Computed values

Crystal	Symmetry	Case	measured	Theory	Remark	Volume [Å³ per atom]
Au2NiRhO4	R-3m, No. 166	2 + 2 superlattice	-	PET-OMat-S (machine-learned potential)	-	12.5
Ag2BiSb	Pma2, No. 28	2 + 2 superlattice	-	r2SCAN meta-GGA	-	24.0
rutile TiO2	P42/mnm	-	volume 10.41 Å³/atom (diffraction)	SevenNet-0+D3(BJ) (machine-learned potential)	-	10.5
yttrium selenide fluoride	C2/m, No. 12	-	YSeF (Pnma): volume 21.28 Å³/atom (diffraction)	DFT (PBEsol)	-	20.7
CaTlSeBr	R3m, No. 160	-	-	r²SCAN+rVV10	-	31.0
U2BiSbTe2	P-4m2, No. 115	1 + 1 superlattice	-	MACE-MPA-0 (machine-learned potential)	-	29.0
Hf4ZrTiN2	Cmmm, No. 65	1 + 1 superlattice	-	HSE06 hybrid DFT	-	17.1
SnPbO2	Pmm2, No. 25	3 + 3 superlattice	-	r²SCAN+D3(BJ)	-	18.7
rock-salt ZrC	Fm-3m	-	volume 12.98 Å³/atom (298 K, diffraction)	PET-MAD-S 1.6 (machine-learned potential)	-	13.2
Co2PtAl3	P4/mmm, No. 123	-	-	DFT (PBEsol)	-	12.3
BaCaAu6Ga2	P4mm	2 + 2 superlattice	-	DFT (PBEsol)	-	21.9
Mn4FeCoGe2	P-4m2	1 + 1 superlattice	-	DFT (PBEsol)	doubtful	11.2